First-principles data

Compound; Space group; Case; Theory; Remark; Result; expt.
Mn2CoAl; P4mm; -; DFT (PBEsol); doubtful; "DOS near EF (about ±0.2 eV) 0.349 states/eV per atom; mean Fermi velocity ⟨vF⟩ 1.968 10⁵ m/s; spin polarization near the Fermi level 77.69 %; isotropic shear modulus μ (Hill approximation) 124.3 GPa; Young's modulus (Voigt–Reuss–Hill average) 306.8 GPa; C11 313.3 GPa"; -
K₂NiCl₄ (potassium nickel chloride); I4/mmm, #139; (001) slab, 15.0 Å thick; r2SCAN meta-GGA; -; net spin moment 0.29 μ_B/atom; -
Ti₃TaC₂N₂; R-3m, #166; neutral H interstitial (Hᵢ), relative to the pure elements, supercell of 32 atoms; mBEEF; doubtful: it includes the strain energy of another functional's geometry; energy of formation 1.88 eV; -
Na3BiO4; I4/mmm; -; WC; -; theoretical bandgap energy 0.79 eV; Na3BiO4 (monoclinic, P2/c): band gap 2.61 eV (powder)
ScAsSe; I4/mmm, #139; -; r2SCAN meta-GGA; -; "unit-cell parameter a 3.743 angstrom; cell parameter along the c axis 16.88 angstrom"; -
delafossite copper aluminum oxide; R-3m, #166; substitutional Ir on the Al site (IrAl), substitution level 1/7; r2SCAN+D3(BJ); -; energy of substitution 7.15 eV; -
Ga₃Al₂P₄Sb; Imm2, #44; (010) slab, 4.0 Å thick; DFT-LDA; -; conduction band minimum below the vacuum level 3.97 eV; -
ZrMnPt₂ intermetallic; I-4m2, #119; (100) slab, 3.9 Å thick; DFT (PBEsol); -; surface energy σ 2.06 J/m2; -
PtAg; R-3m; (0001) surface, 9.4 Å film; HSE06 hybrid DFT; doubtful: it includes the strain energy of another functional's geometry; surface energy σ 0.90 J/m2; -
Cs2Ga2As2O; -; (110) film, about 8 Å thick (on the ordered crystal's own axes), with Rb for the outermost Cs; HSE06 hybrid DFT; -; conduction band minimum below the vacuum level 1.72 eV; -
MnAlSi (manganese aluminum silicide); Pnma, #62; (010) slab, 7.6 Å thick; r2SCAN meta-GGA; doubtful; work function 4.30 eV; -
Ba₂Hf₃O₈ (barium hafnium oxide); C2/m, #12; (110) slab, 17.1 Å thick; DFT (PBEsol); -; conduction band minimum below the vacuum level 1.40 eV; -
Mg3PdZn; C2/m; (001) surface, 11.3 Å film; HSE06 hybrid DFT; -; DOS near EF (about ±0.2 eV) 0.380 states/eV per atom; -
Hf₃CP; Cmcm, #63; -; r2SCAN+SOC; -; DOS near EF (about ±0.4 eV) 0.350 states/eV per atom; -
MgTi2C; R3m; -; DFT (PBEsol); -; "C13 33.17 GPa; C33 181.4 GPa; C44 10.25 GPa; Hill-averaged Poisson ratio 0.343"; -
HfZr₂Fe₄Co₅ intermetallic; P1, #1; -; PET-OMat-S (machine-learned potential); -; "isotropic shear modulus μ (Hill approximation) 59.61 GPa; Young's modulus (Voigt–Reuss–Hill average) 154.5 GPa; maximum zone-centre phonon frequency ω_max of the modelled cell 331.9 1/cm; excess enthalpy over a mechanical mixture of R-3m HfZr₂Co₉ and R-3m HfZr₂Fe₉ -7.474 meV per atom; Hill-averaged Poisson ratio 0.296; polycrystalline longitudinal sound velocity 4.782 km/s"; -